Within PBE+D3(BJ), titanium platinum sulfide (TiPtS4) (#10) is found to have a compression modulus of 45 GPa.
Within SevenNet-0 (machine-learned potential), GaAlBaO3H2 (#190) is found to have a compression modulus of 77 GPa.
Within PBEsol, rock-salt ZnTe (Fm-3m) is found to have a compression modulus of 65 GPa. In the lab, ZnTe (F-43m) shows a bulk modulus of 51 GPa.
In3PAsSb (#44) was studied in MACE-MPA-0 (machine-learned potential), where its compression modulus equals 51 GPa.
Within SevenNet-0 (machine-learned potential), lanthanum indium tin silicide (La4InSnSi4) (#83) is found to have a compression modulus of 60 GPa.
ZrZn3 intermetallic (#225) was studied in PBE, where its compression modulus equals 97 GPa.
ZrRbCsBr3I3 (#5) was studied in PET-OMAD-S (machine-learned potential), where its compression modulus equals 10 GPa.
Cd2ZnSeTe2 (P3m1) was studied in Stillinger-Weber (force field), where its compression modulus equals 50 GPa.
Within PBEsol, iridium arsenide (IrAs3) (#204) is found to have a compression modulus of 144 GPa. Experimentally, it has a bulk modulus of 150 GPa (skutterudite).
B2 AlIr (#221) was studied in LDA, where its compression modulus equals 263 GPa.
Cd4SSeTe2 (#10) was studied in PET-MAD-S 1.6 (machine-learned potential), where its compression modulus equals 59 GPa.
Within PBE, Ti2MnRu intermetallic (#123) is found to have a compression modulus of 190 GPa.